We ran PBEsol on NiAu2CuSn2 intermetallic in Immm and found that its unit-cell edge length a is 3.922 Å, its b-axis lattice constant is 4.161 Å, its lattice parameter c is 12.71 Å, its crystallographic density Dx is 12.07 g/cm3 and its average nearest-neighbor distance is 2.660 Å. We ran r2SCAN on MgPb4S5 (magnesium lead sulfide) in R-3m and found that its unit-cell edge length a is 4.100 Å, its lattice parameter c is 51.10 Å, its crystallographic density Dx is 6.786 g/cm3 and its average nearest-neighbor distance is 2.889 Å. When La2Ir3CuGa4 in P-4m2 (-2% biaxial strain in the (110) plane) is calculated with r2SCAN, the unit-cell edge length a is 4.289 Å, the lattice parameter c is 10.25 Å, the crystallographic density Dx is 10.56 g/cm3, the average nearest-neighbor distance is 2.641 Å, the shortest La nearest-neighbour distance is 3.183 Å and the first-shell La bond distance (max.) is 3.380 Å. We ran HSE06+D3 on β-TeO2 in Pbca (at 4 GPa) and found that its unit-cell edge length a is 5.139 Å, its b-axis lattice constant is 5.582 Å, its lattice parameter c is 11.83 Å, its crystallographic density Dx is 6.248 g/cm3, its average nearest-neighbor distance is 1.901 Å and its shortest Te nearest-neighbour distance is 1.896 Å. Experiment gives TeO2 (Pbca) a = 5.464, b = 5.607, c = 12.035 Å (diffraction, on the paper's own axes). Experiment gives TeO2 (orthorhombic, Pbca) at ambient pressure a density of 5.9 g/cm³ (298 K).